* KSc(SO4)2 [P-3]: r2SCAN+rVV10 volume per atom 14 Å3/atom
* barium thiocyanate (Ba(SCN)2) [Pmn21]: r2SCAN volume per atom 23 Å3/atom [expt.: Ba(SCN)2 (C2/c): volume = 21.29 Å³/atom (diffraction)]
* Al2PtRe [Fm-3m]: PBEsol volume per atom 14 Å3/atom
* Ba2H5Ir [I4mm]: r2SCAN+rVV10 volume per atom 16 Å3/atom
* SSiTi [I4/mmm]: r2SCAN volume per atom 15 Å3/atom
* OPYZn [R-3m]: r2SCAN volume per atom 16 Å3/atom
* BCl2K5P2 [Cmmm]: r2SCAN+rVV10 volume per atom 30 Å3/atom
* LuN6ScW2 [R3]: r2SCAN+rVV10 volume per atom 12 Å3/atom